compound & space group & system & method & remark & result & observed \\
\hline
Hf$_{3}$GeN & Cmcm, no. 63 & - & r2SCAN & - & elongation of the equilibrium shape 1.23; flatness of the equilibrium shape 1.03; share of the equilibrium shape on its main form of face 53 %; mean surface energy of the equilibrium shape 1.904 J/m²; formation energy of a 5 nm particle -0.963 eV per atom; sphericity of the equilibrium shape 0.91 & - \\
MnNbCl$_{6}$ & P$\bar{3}$1c, no. 163 & - & r2SCAN & - & density 2.80 g/cm³; energy above competing phases 31 meV/atom; cohesive energy 3.71 eV/atom & - \\
Dy$_{6}$MoO$_{12}$ & R$\bar{3}$, no. 148 & - & HSE06 & 4f levels left out & calculated band gap 3.52 eV & - \\
WCd$_{11}$As$_{24}$ & C222, no. 21 & - & r2SCAN+rVV10 & - & density 6.05 g/cm³; energy above competing phases 105 meV/atom; cohesive energy 2.70 eV/atom; states at Fermi level 0.08 per eV per atom & - \\
MnFe$_{2}$Ga$_{3}$ & Cmmm, no. 65 & - & r2SCAN & - & formation energy -0.15 eV per atom & - \\
Y$_{4}$ThN$_{4}$ & R$\bar{3}$m, no. 166 & - & r2SCAN & - & shear modulus 65 GPa; Young's modulus 166 GPa & - \\
Mn$_{4}$GeP & Pnma, no. 62 & - & r2SCAN & - & formation energy -0.38 eV per atom & - \\
Bi$_{2}$GeTe$_{4}$ & R3m, no. 160 & - & r2SCAN+D4 & - & barrier to sliding 2.42 meV/Å²; barrier to sliding, at the harder gap if there are two 2.42 meV/Å² & - \\
Sr$_{4}$NiZn$_{3}$ & Pmm2, no. 25 & - & PBEsol & - & formation energy -0.13 eV per atom & - \\
Ac3P2S & Immm & - & PBEsol & - & volume 29.2 Å³ per atom & - \\
Mn$_{6}$Co$_{5}$Ga & P3m1, no. 156 & (01$\bar{1}$4) surface & r2SCAN & - & surface energy 2.20 J/m² & - \\
Sc$_{3}$MgCd$_{4}$ & I4/mmm, no. 139 & - & r2SCAN & - & volume 21.3 Å³ per atom & - \\
Re$_{2}$Al & I4/mmm, no. 139 & (105) surface & r2SCAN & - & surface energy 3.09 J/m² & - \\
Ti$_{6}$Al$_{2}$C & Fm$\bar{3}$m, no. 225 & - & OFR2 & the magnetic order is undecided & largest atomic moment 0.18 μB; magnetisation 0.17 T; size of the spin polarisation at Fermi level 77 % & - \\
Na2SiO3 & Cmc21 & (100) surface & r2SCAN+rVV10 & - & semilocal electron affinity 0.23 eV; semilocal ionisation energy 4.84 eV & - \\
Mg4Hg3Sn & P4/mmm & - & r2SCAN & - & bulk modulus 55 GPa & - \\
delafossite CuFeO$_{2}$ & - & - & HSE06 & - & bulk modulus in HSE06 160 GPa; shear modulus in HSE06 52 GPa; Young's modulus in HSE06 141 GPa & bulk modulus 148 GPa (powder, high-pressure X-ray diffraction) \\
Cu$_{3}$SbTe$_{4}$ & I$\bar{4}$2m, no. 121 & - & r2SCAN & - & energy of the cheapest swap of two unlike atoms 1.22 eV & - \\
Pb3Fe2Te2O12 & Cc & - & r2SCAN+U & - & volume 13.6 Å³ per atom & - \\
TlSn$_{2}$Te$_{3}$ & Immm, no. 71 & - & r2SCAN & - & elongation of the equilibrium shape 1.03; flatness of the equilibrium shape 1.114; share of the equilibrium shape on its main form of face 36 %; mean surface energy of the equilibrium shape 0.20 J/m²; formation energy of a 5 nm particle -0.220 eV per atom; sphericity of the equilibrium shape 0.93 & - \\
Sc$_{6}$Co$_{5}$ & Immm, no. 71 & (100) surface & r2SCAN & - & surface energy 1.75 J/m² & - \\
Fe$_{11}$Os$_{5}$ & P4/mmm, no. 123 & (101) surface & r2SCAN & - & surface energy 2.81 J/m² & - \\
orthorhombic MgSiN$_{2}$ & - & (100) surface & DD-RSH-CAM, as a correction to r2SCAN+rVV10 & - & electron affinity by DD-RSH-CAM 0.31 eV; ionisation energy by DD-RSH-CAM at the most stable face 6.80 eV & - \\
Sr12Co10O27 & P1 & - & r2SCAN & - & shear modulus 50 GPa; Young's modulus 128 GPa & - \\
HfSnO$_{4}$ & Cmmm, no. 65 & - & TASK & - & calculated excess of the least direct gap over the band gap in TASK 0.00 eV & - \\
Fe(C2H2N9)2·4H2O & P21/c & - & r2SCAN+rVV10 & - & density 2.05 g/cm³; energy above competing phases 227 meV/atom; cohesive energy 4.36 eV/atom & - \\
LiV$_{6}$Se$_{8}$ & P1, no. 1 & - & r2SCAN+rVV10 & - & density 5.19 g/cm³; energy above competing phases 152 meV/atom; cohesive energy 4.46 eV/atom; states at Fermi level 0.38 per eV per atom & - \\
H-type La$_{2}$Si$_{2}$O$_{7}$ & P$\bar{1}$, no. 2 & - & SCAN & - & magnetic moment 0.00 μB per atom & - \\
NiSiO$_{3}$ & R$\bar{3}$, no. 148 & - & r2SCAN+U+rVV10 & - & magnetic moment 0.00 μB per atom & - \\
DyNiSi2 & Cmcm & - & r2SCAN & - & density 7.18 g/cm³; energy above competing phases -29 meV/atom; states at Fermi level 0.34 per eV per atom & - \\
Sc$_{5}$Si$_{2}$Bi$_{2}$ & Cmce, no. 64 & - & r2SCAN & - & calculated band gap 0.00 eV & - \\
Mg7RuBe8Si16P32 & P1 & - & r2SCAN & - & magnetic moment 0.00 μB per atom & - \\